First-principles data

Within PET-OMAD-S (machine-learned potential), cubic Ru-Rh compound Ru3Rh (space group Pm-3m) is found to have a G_Hill of 209.6 GPa, a modulus of elasticity (Hill average) of 513.0 GPa, a highest Γ-point phonon frequency of the simulation cell of 183.2 cm-1, a mixing energy relative to Rh and Ru in the Fm-3m structure of 8.700 meV atom⁻¹, a Poisson's ratio (Hill) of 0.224 and a polycrystalline longitudinal sound velocity of 6.837 km s⁻¹.
tetragonal Ta-Mo compound Ta5Mo3 (space group P4/mmm) was studied in MACE-MPA-0 (machine-learned potential), where its G_Hill equals 71.87 GPa, its modulus of elasticity (Hill average) equals 196.8 GPa, its elastic constant C11 equals 417.1 GPa, its elastic constant C12 equals 167.1 GPa, its elastic constant C13 equals 168.7 GPa and its elastic constant C33 equals 418.6 GPa.
rhombohedral GaCdAsS (space group R3m) was studied in PET-OMAD-S (machine-learned potential), where its G_Hill equals 26.08 GPa, its modulus of elasticity (Hill average) equals 68.44 GPa, its elastic constant C11 equals 99.01 GPa, its elastic constant C12 equals 41.22 GPa, its elastic constant C13 equals 37.44 GPa and its elastic constant C33 equals 117.5 GPa.
hexagonal potassium silver telluride (KAgTe) (space group P63/mmc) was studied in SevenNet-l3i5 (machine-learned potential), where its G_Hill equals 11.74 GPa, its modulus of elasticity (Hill average) equals 29.96 GPa, its elastic constant C11 equals 61.51 GPa, its elastic constant C12 equals 28.89 GPa, its elastic constant C13 equals 9.65 GPa and its elastic constant C33 equals 20.31 GPa.
Within DFT-r2SCAN, tetragonal BeO (beryllium oxide) (space group P42/mnm) is found to have a G_Hill of 138.2 GPa, a modulus of elasticity (Hill average) of 339.6 GPa, an elastic constant C11 of 345.3 GPa, an elastic constant C12 of 135.5 GPa and an elastic constant C13 of 111.6 GPa. Experiment gives BeO (P63mc) a shear modulus of 161.8 GPa (polycrystal, 298 K) and a Young's modulus of 400 GPa (fiber).
tetragonal Cu2ZnGeSe4 (copper zinc germanium selenide) (space group I-4) was studied in PET-OMat-S (machine-learned potential), where its G_Hill equals 27.87 GPa, its modulus of elasticity (Hill average) equals 72.52 GPa, its elastic constant C11 equals 84.17 GPa, its elastic constant C12 equals 49.52 GPa, its elastic constant C13 equals 48.94 GPa and its elastic constant C33 equals 83.83 GPa.
Rb3MoO3F3 (space group R3) was studied in MACE-MPA-0 (machine-learned potential), where its G_Hill equals 12.13 GPa, its modulus of elasticity (Hill average) equals 31.86 GPa, its elastic constant C11 equals 47.46 GPa, its elastic constant C12 equals 23.62 GPa, its elastic constant C13 equals 21.00 GPa and its elastic constant C33 equals 34.17 GPa.
tetragonal Sr-Au-Zn-Sn compound SrAuZn2Sn (space group I4mm) was studied in PET-MAD-S 1.6 (machine-learned potential), where its G_Hill equals 19.03 GPa, its modulus of elasticity (Hill average) equals 51.70 GPa, its elastic constant C11 equals 92.58 GPa, its elastic constant C12 equals 30.39 GPa, its elastic constant C13 equals 55.67 GPa and its elastic constant C33 equals 82.78 GPa.
cubic InPO4 (indium phosphate) (space group F-43m) was studied in SevenNet-0 (machine-learned potential), where its G_Hill equals 13.46 GPa, its modulus of elasticity (Hill average) equals 38.40 GPa, its elastic constant C11 equals 95.07 GPa, its elastic constant C12 equals 82.04 GPa, its elastic constant C44 equals 21.79 GPa and its Poisson's ratio (Hill) equals 0.426.
Within MACE-MPA-0 (machine-learned potential), rhombohedral Ti-Fe-Co-Au compound TiFe3CoAu (space group R3m) is found to have a G_Hill of 73.86 GPa, a modulus of elasticity (Hill average) of 193.2 GPa, a highest Γ-point phonon frequency of the simulation cell of 242.6 cm-1, an E_mix (ref. TiCo4Au and TiFe4Au, both F-43m) of -16.78 meV atom⁻¹, a Poisson's ratio (Hill) of 0.307 and a polycrystalline longitudinal sound velocity of 5.185 km s⁻¹.
BaCu2AsP (space group I4mm) was studied in PET-OMAD-S (machine-learned potential), where its G_Hill equals 17.20 GPa, its modulus of elasticity (Hill average) equals 46.79 GPa, its elastic constant C11 equals 137.2 GPa, its elastic constant C12 equals 26.66 GPa, its elastic constant C13 equals 60.45 GPa and its elastic constant C33 equals 50.59 GPa.
Within MACE-MPA-0 (machine-learned potential), rhombohedral Ta-Cr-Mn compound Ta2Cr3Mn (space group R-3m) is found to have a G_Hill of 71.72 GPa, a modulus of elasticity (Hill average) of 195.3 GPa, an elastic constant C11 of 344.1 GPa, an elastic constant C12 of 190.7 GPa, an elastic constant C13 of 178.8 GPa and an elastic constant C33 of 337.2 GPa.
Within DFT-PBEsol, monoclinic Hg4SeTe3 (space group Pm) is found to have a G_Hill of 13.24 GPa, a modulus of elasticity (Hill average) of 36.04 GPa, a Poisson's ratio (Hill) of 0.361, a polycrystalline longitudinal sound velocity of 2.770 km s⁻¹, a transverse wave speed c_T in a polycrystalline solid of 1.292 km s⁻¹ and a θ_D from elastic constants of 134.9 K.
monoclinic Au-Ag-Zn compound Au2AgZn (space group C2/m) was studied in SevenNet-0 (machine-learned potential) (remark: doubtful: it relaxed to a cell whose proportions differ from the given one's by over 8%), where its G_Hill equals 10.79 GPa, its modulus of elasticity (Hill average) equals 31.26 GPa, its Poisson's ratio (Hill) equals 0.448, its polycrystalline longitudinal sound velocity equals 2.898 km s⁻¹, its transverse wave speed c_T in a polycrystalline solid equals 0.890 km s⁻¹ and its θ_D from elastic constants equals 116.8 K.
zircon-type ZrSiO4 was studied in PET-OMAD-S (machine-learned potential), where its G_Hill equals 99.40 GPa, its modulus of elasticity (Hill average) equals 257.9 GPa, its elastic constant C11 equals 389.8 GPa, its elastic constant C12 equals 63.05 GPa, its elastic constant C13 equals 144.3 GPa and its elastic constant C33 equals 448.8 GPa. Experimentally, it has a shear modulus of 109 GPa (zircon, single crystal, 298 K, isotropic average, nonmetamict), a Young's modulus of 165 GPa (zircon, ceramic, 298 K), a C11 of 423.7 GPa (zircon, single crystal), a C12 of 68.1 GPa (single crystal, 295 K, adiabatic), a C13 of 149.5 GPa (zircon, single crystal) and a C33 of 490.8 GPa (single crystal, 295 K, adiabatic).
K2Al2SeS3 (space group P1) was studied in PET-MAD-S 1.6 (machine-learned potential), where its G_Hill equals 6.44 GPa, its modulus of elasticity (Hill average) equals 17.12 GPa, its highest Γ-point phonon frequency of the simulation cell equals 525.7 cm-1, its E_mix (ref. KAlS2 and KAlSe2, both C2) equals -2.132 meV atom⁻¹, its Poisson's ratio (Hill) equals 0.330 and its polycrystalline longitudinal sound velocity equals 3.525 km s⁻¹.
orthorhombic SnCaSSe (space group Pmm2) was studied in DFT (LDA), where its G_Hill equals 30.14 GPa, its modulus of elasticity (Hill average) equals 76.47 GPa, its Poisson's ratio (Hill) equals 0.269, its polycrystalline longitudinal sound velocity equals 4.500 km s⁻¹, its transverse wave speed c_T in a polycrystalline solid equals 2.530 km s⁻¹ and its θ_D from elastic constants equals 291.4 K.
BaGaBi (space group P3m1) was studied in PET-OMAD-S (machine-learned potential), where its G_Hill equals 14.14 GPa, its modulus of elasticity (Hill average) equals 36.70 GPa, its elastic constant C11 equals 52.15 GPa, its elastic constant C12 equals 20.33 GPa, its elastic constant C13 equals 24.73 GPa and its elastic constant C33 equals 33.56 GPa.
Within PET-OMAD-S (machine-learned potential), cubic potassium barium mercury arsenide (KBaHgAs) (space group F-43m) is found to have a G_Hill of 16.67 GPa, a modulus of elasticity (Hill average) of 41.80 GPa, an elastic constant C11 of 47.52 GPa, an elastic constant C12 of 18.64 GPa, an elastic constant C44 of 18.35 GPa and a Poisson's ratio (Hill) of 0.254.
monoclinic Sr2Ba3N2S2 (space group Cm) was studied in DFT-HSE06, where its G_Hill equals 16.34 GPa, its modulus of elasticity (Hill average) equals 43.26 GPa, its highest Γ-point phonon frequency of the simulation cell equals 355.6 cm-1, its E_mix (ref. Sr5N2S2 and Ba5N2S2, both C2/m) equals 13.3 meV atom⁻¹, its Poisson's ratio (Hill) equals 0.324 and its polycrystalline longitudinal sound velocity equals 3.761 km s⁻¹.
Within PET-OMat-S+D3(BJ) (machine-learned potential), monoclinic BiSb3S4TeSe (space group Cm) is found to have a G_Hill of 16.09 GPa, a modulus of elasticity (Hill average) of 41.38 GPa, a highest Γ-point phonon frequency of the simulation cell of 253.6 cm-1, an E_mix (ref. BiSb3S4Te2 and BiSb3S4Se2, both Cm) of 1.702 meV atom⁻¹ and a Poisson's ratio (Hill) of 0.286.
Within PET-MAD-S 1.6 (machine-learned potential), hexagonal Sc-Pt-Zn compound ScPt2Zn3 (space group P6/mmm) is found to have a G_Hill of 49.69 GPa, a modulus of elasticity (Hill average) of 132.5 GPa, an elastic constant C11 of 174.0 GPa, an elastic constant C12 of 96.01 GPa, an elastic constant C13 of 100.8 GPa and an elastic constant C33 of 277.2 GPa.
Within DFT-r2SCAN, orthorhombic calcium magnesium bismuth arsenide (Ca2MgBiAs) (space group Cmc21) is found to have a G_Hill of 28.14 GPa, a modulus of elasticity (Hill average) of 68.79 GPa, a Poisson's ratio (Hill) of 0.222, a polycrystalline longitudinal sound velocity of 4.128 km s⁻¹ and a transverse wave speed c_T in a polycrystalline solid of 2.467 km s⁻¹.
Within PET-MAD-S 1.6 (machine-learned potential), orthorhombic GaIn4P4Sb (space group Imm2) is found to have a G_Hill of 29.39 GPa, a modulus of elasticity (Hill average) of 76.06 GPa, a Poisson's ratio (Hill) of 0.294, a calculated Vickers hardness (empirical relation) of 4.438 GPa, a polycrystalline longitudinal sound velocity of 4.527 km s⁻¹ and a transverse wave speed c_T in a polycrystalline solid of 2.445 km s⁻¹.